tetragonal Pb2Pd in #140, +3% equibiaxial strain in (001)
functional: DFT-r2SCAN
unit-cell parameter a: 7.146 Å
c: 5.754 Å
density ρ: 11.77 g/cc
average nearest-neighbor distance: 2.984 Å
minimum distance from Pd to its nearest neighbors: 2.877 Å
maximum distance from Pd to its first-shell neighbors: 3.038 Å
measured: unstrained Pb2Pd (I4/mcm): a = 6.863, c = 5.84 Å (powder XRD)

trigonal V2STe2 in #156, -2.4% equibiaxial strain in (0001)
functional: DFT-PBE
magnetic moment per atom: 0.00 μB/atom